Computed values

CuAl₃ in C2/m, monoclinic
functional: DFT-PBEsol
mean atomic volume: 14.7 Å^3/atom

ordered Sn₀.₅Ge₀.₅O₂ in Cmmm, orthorhombic
functional: DFT-PBEsol
mean atomic volume: 10.8 Å^3/atom

InGaSbAs in R3m, rhombohedral
functional: SevenNet-0 (machine-learned potential)
mean atomic volume: 29.8 Å^3/atom

L12 Cu₃Pd in Pm-3m, cubic
functional: DFT-PBE
mean atomic volume: 12.9 Å^3/atom
experiment: volume = 12.56 Å³/atom (diffraction)